Computed values

monoclinic YInB2N4 [#8], (010) face, film thickness 5.8 Å / HSE06@PBE / conduction band minimum below the vacuum level 3.3 eV
HfZrS4 [C2/m], sheet, 1 layer / rev-vdW-DF2 / conduction band minimum below the vacuum level 5.4 eV
tetragonal ordered Cd0.5Zn0.5Te [#122], (110) face, film thickness 6.7 Å / PW91 / conduction band minimum below the vacuum level 3.6 eV
CuPt-ordered GaAlAs2 [R3m], (11-20) surface, 4.0 Å film / LDA / conduction band minimum below the vacuum level 4.0 eV
3C-gallium phosphide, (110) face, film thickness 5.8 Å / HSE06@PBE / conduction band minimum below the vacuum level 4.8 eV; vs measured: electron affinity 3.74 eV ((110) face, photoemission ionisation energy less the band gap)
Ba2Li2CS [P-6m2], (11-20) surface, 6.2 Å film / GGA-PBEsol / conduction band minimum below the vacuum level 2.2 eV
orthorhombic hafnium silicate (HfSiO4) [#65], (010) face, film thickness 6.5 Å / r2SCANh / conduction band minimum below the vacuum level 4.7 eV
trigonal magnesium phosphide (Mg3P2) [#164], (10-11) face, film thickness 12.5 Å / LAK / conduction band minimum below the vacuum level 3.9 eV
P, Ge substituting for P in a sheet, 1 in 32 / HSE06@PBE / conduction band minimum below the vacuum level 5.0 eV
GaAl2PAs2 [Imm2], (010) surface, 12.0 Å film / PBE+SOC / conduction band minimum below the vacuum level 4.2 eV
ZrSnS2Se2 [Pm], sheet, 2 layers / HSE06 (remark: doubtful) / conduction band minimum below the vacuum level 6.3 eV
β-germanium nitride, (0001) face, film thickness 4.6 Å / HSE06@PBE / conduction band minimum below the vacuum level 5.4 eV
orthorhombic ordered Sc0.25In0.25Al0.5N [#74], (110) face, film thickness 6.5 Å / GGA-PBEsol / conduction band minimum below the vacuum level 3.1 eV
wurtzite cadmium telluride, (11-20) face, film thickness 11.7 Å / GGA-PBEsol / conduction band minimum below the vacuum level 4.1 eV; vs measured: CdTe (zinc blende, F-43m): electron affinity 4.28 eV (300 K)
stannite Cu2CdGeSe4 [I-42m], (100) surface, 8.6 Å film / r²SCAN / conduction band minimum below the vacuum level 4.9 eV
hexagonal ordered In0.5Ga0.5S [#186], 2D form, 3 layers thick / HSE06+D3(BJ) (remark: doubtful) / conduction band minimum below the vacuum level 4.8 eV
rhombohedral YInTeSe [#160], (11-20) face, film thickness 8.4 Å / LDA / conduction band minimum below the vacuum level 3.4 eV
monoclinic silica (SiO2) [#9], (010) face, film thickness 13.2 Å / HSE06@PBE / conduction band minimum below the vacuum level 4.4 eV; vs measured: SiO2 (phase not stated): electron affinity 0.9 eV
monoclinic niobium oxide diiodide (NbOI2) [#5], 2D form, 2 layers thick / HSE06@PBE / conduction band minimum below the vacuum level 3.9 eV
tetragonal lithium metaborate, (110) face, film thickness 8.9 Å / PBEsol+D3 / conduction band minimum below the vacuum level 0.6 eV
cubic cadmium selenide [#216], (110) face, film thickness 6.4 Å / GGA-PBE / conduction band minimum below the vacuum level 3.9 eV; vs measured: CdSe (wurtzite, P63mc): electron affinity 4.95 eV (300 K)
chalcopyrite-type LiPN2, (110) face, film thickness 6.4 Å / PBE+D3(BJ) / conduction band minimum below the vacuum level 3.0 eV
monoclinic Cs2AuCuO2 [#12], (010) face, film thickness 5.8 Å / PBEsol+U / conduction band minimum below the vacuum level 0.5 eV
C [Fd-3m], (111) surface, 4.1 Å film, hydrogen-capped / GGA-PBE / conduction band minimum below the vacuum level 1.1 eV